Computed values

| formula | space group | system | functional | remark | result | measured |
|---|---|---|---|---|---|---|
| MgAuSb | F-43m | on the lattice of MgPtSb | r2SCAN meta-GGA | doubtful | electron-phonon coupling constant λ 0.124; electrons' mean free path at 300 K 33.66 nm | - |
| rhombohedral Si5C3 | #160 | - | DFT (PBEsol) | - | lowest optical phonon at the zone centre (negative if imaginary) 81.65 cm⁻¹ | - |
| orthorhombic Sc2Co2MnFeGe4 | #21 | - | MACE-MPA-0 (machine-learned potential) | not the ground state | volume 15 Å³ per atom | - |
| monoclinic Au2AgIn | #12 | - | r2SCAN+rVV10 | doubtful: it includes the strain energy of another functional's geometry | energy of formation -0.1 eV per atom | - |
| Ge3TeSe8 | R-3m | - | rVV10 | - | elastic constant C33 33.04 GPa; elastic constant C44 9.64 GPa; Poisson's ratio (Hill average) 0.312 | - |
| tetragonal TaNbWMo | #99 | - | HSE06 hybrid DFT | - | volume 17 Å³ per atom | - |
| monoclinic Sr4CdSnP2As2 | #6 | - | HSE06 hybrid DFT | doubtful | hole mass (harmonic mean over directions) 0.870 m_e | - |
| In2GaAlSe4 | C2 | +4.5% biaxial strain in the (001) plane | r2SCAN meta-GGA | doubtful: two programs disagree under PBEsol | lattice constant c 7.099 Å; density 4.690 g/cm³; mean distance to the nearest neighbour 2.587 Å; shortest distance from Ga to its first shell of neighbours 2.422 Å; longest distance from Ga to its first shell of neighbours 2.425 Å; strain normal to the (001) plane -7.272 % | - |
| tetragonal KCsLiVTe4 | #82 | - | HSE06 hybrid DFT | doubtful | hole mass (harmonic mean over directions) 1.843 m_e | - |
| monoclinic Zr6Ga2FeN3 | #12 | - | r2SCAN meta-GGA | - | energy of formation -1.1 eV per atom | - |
| 1T-PtS2 | - | +1.12% [1-100]/[0001] shear strain | vdW-DF3-opt2 | doubtful: it relaxed to a cell whose proportions differ from the given one's by over 8%; without LO-TO splitting | top optical phonon 328 cm⁻¹ | PtS2 (P-3m1): highest zone-centre phonon = 343 cm⁻¹ (film, Raman) |
| monoclinic Sr4HfPbO8 | #10 | - | r2SCAN meta-GGA | - | lattice constant a 6.111 Å; lattice constant b 3.419 Å; lattice constant c 10.21 Å; density 6.725 g/cm³; mean distance to the nearest neighbour 2.245 Å; β of the conventional cell 90.50 ° | - |
| monoclinic RbNaMgO2 | #15 | +3% (001) biaxial strain | MACE-MPA-0 (machine-learned potential) | - | volume 17 Å³ per atom | - |
| ZnSiGeO5 | C2/c | - | r2SCAN meta-GGA | - | static permittivity 10 | - |
| tetragonal Al4GeSb2Te | #121 | - | r2SCAN+D3(BJ) | - | volume 28 Å³ per atom | - |
| SnGe2Sb2Te6 | R3m | at 2 GPa | HSE06 hybrid DFT | - | density of states within about 0.4 eV of the Fermi level 0.178 states/eV per atom | - |